Simulation summary

Within DFT-LDA, GeSiCSn (space group Pmn21) (-1% uniaxial strain along [001]) is found to have a volume of 17 A^3/atom.
MgZn₂O₃ (space group Cmc2₁, No. 36) (uniaxial [010] strain of -1.6%) was studied in rigid-ion Morse (force field), where its volume equals 12 A^3/atom.
As measured, ScN (Fm-3m) has a volume of 11.46 Å³/atom (diffraction). ScN (space group P63/mmc) (started as NiAs type) was studied in GGA-PBE, where its volume equals 12 A^3/atom.
When ZrCoH3 (Cmcm) is measured, a = 3.527, b = 10.463, c = 4.343 Å (powder, 298 K, diffraction, on the paper's own axes) and the density is 6.5 g/cm³. Within GGA-PBEsol, ZrCoH₃ (space group Cmcm, No. 63) (FM ordering) (remark: doubtful: the k-mesh, or the interpolation on it, may be too coarse) is found to have a lattice parameter along the a axis of 3.519 Å, a length of lattice vector b of 10.26 Å, a cell length c of 4.231 Å and a crystallographic density Dx of 6.662 g/cm3.
Sb (space group Pm-3m) was studied in GGA-PBE (remark: doubtful), where its electronic density of states near the Fermi level (within about 0.4 eV) equals 0.493 states/eV per atom.
Within GGA-PBE, MnAl4 (space group Im-3m) (on the lattice of MnGa4) is found to have a total magnetic moment per atom of 0.0 μ_B/atom.
PbCd₂SeTe₂ (space group Imm2, No. 44) (at 2 GPa) was studied in DFT-LDA, where its computed band gap equals 1.0 eV.
GeSiC₂ (space group P6₃mc, No. 186) was studied in GGA-PBEsol (remark: without LO-TO splitting), where its maximum zone-center phonon frequency (no LO-TO splitting) equals 888 1/cm.
As measured, unstrained PbTiO3 (tetragonal perovskite, P4mm) has a highest zone-centre phonon of 626.8 cm⁻¹ (ceramic, 300 K, unpolarised Raman). Within SevenNet-l3i5 (machine-learned potential), PbTiO₃ (space group Amm2, No. 38) (biaxially strained by -0.75% in the (001) plane) (remark: without LO-TO splitting) is found to have a maximum zone-center phonon frequency (no LO-TO splitting) of 596 1/cm.
Sn2GeSi (space group Pmm2) (-0.5% uniaxial strain along [001]) was studied in GGA-PBE, where its volume equals 29 A^3/atom.
Within GGA-PBE, NdLaCrGa₆ (space group F-43m, No. 216) is found to have an E_f of -0.5 eV atom⁻¹.
FeCo₂NiB₄ (space group Pm, No. 6) (under biaxial strain of -4.5% in the (100) plane, other dimensions fixed) was studied in revPBE, where its computed band gap equals 0.0 eV.
Li₃FeN₂ (space group Ibam, No. 72) (at 12 GPa) was studied in RPBE, where its electronic density of states near the Fermi level (within about 0.4 eV) equals 0.343 states/eV per atom, its electron spin polarization in an energy window around EF equals -40.40 % and its largest local spin magnetic moment μ_spin equals 0.738 μ_B.
In2PI (space group P-6m2) was studied in HSE06@PBE, where its computed band gap equals 1.1 eV.
MnFePtCo (space group P4mm) was studied in GGA-PBE, where its electronic density of states near the Fermi level (within about 0.2 eV) equals 0.718 states/eV per atom, its average vF equals 3.021 10⁵ m/s, its electron spin polarization in an energy window around EF equals -56.03 % and its largest local spin magnetic moment μ_spin equals 3.515 μ_B.
In the lab, Ni3Pb2S2 (R-3m) shows a volume of 17.51 Å³/atom (diffraction). Within r2SCAN meta-GGA, shandite (Ni₃Pb₂S₂) is found to have a volume of 18 A^3/atom.
InAlP₂ (space group P3m1, No. 156) (biaxially strained by +1% in the (0001) plane) was studied in GFN1-xTB (tight binding), where its volume equals 24 A^3/atom.
Within rev-vdW-DF2, ZnGeO₂ (space group P4/nmm, No. 129) (fixed SnGeO₂ cell) is found to have an average nearest-neighbor distance of 2.013 Å and a mean Zn-site bond distance (CN = 4) of 1.976 Å.
SiMo4Ge7 (space group Pm) (+4.5% biaxial strain in the (001) plane, other dimensions held) was studied in PET-OMAD-S (machine-learned potential), where its E_strained − E_unstrained equals 69.14 meV/atom and its direction-averaged in-plane stress σip (positive for tension) equals 14.61 GPa.
Within PW91, Hg2Mg3S4Se (space group R3m) (+1% biaxial strain in the (0001) plane) is found to have a hole effective mass (harmonic mean over directions) of 0.249 m0, an E_strained − E_unstrained of 1.418 meV/atom and a direction-averaged in-plane stress σip (positive for tension) of 0.886 GPa.
Within PBE+D3(BJ), LuTlPI (space group R3m, No. 160) is found to have a hole effective mass (harmonic mean over directions) of 0.456 m0, an isotropic shear modulus μ (Hill approximation) of 15.05 GPa, a Hill Young's modulus EH of 37.61 GPa, an elastic modulus C11 of 68.77 GPa and an elastic modulus C12 of 16.89 GPa.
Within GGA-PBEsol, CdHgSeTe (space group P3m1, No. 156) (strained +4.5% in shear between [0001] and [11-20]) is found to have an E_strained − E_unstrained of 2.023 meV/atom and a tangential stress of 0.446 GPa.
Within GGA-PBEsol, Hf3Sn3N8 (space group R-3m) (+2% biaxial strain in the (11-20) plane) is found to have an E_strained − E_unstrained of 12.21 meV/atom and a direction-averaged in-plane stress σip (positive for tension) of 7.476 GPa.
Within GGA-PBEsol, Nb₂TiRe (space group P2/m, No. 10) (biaxially strained by +1.2% in the (001) plane) is found to have a lowest optical phonon frequency at Γ (imaginary shown as negative) of 143.2 1/cm.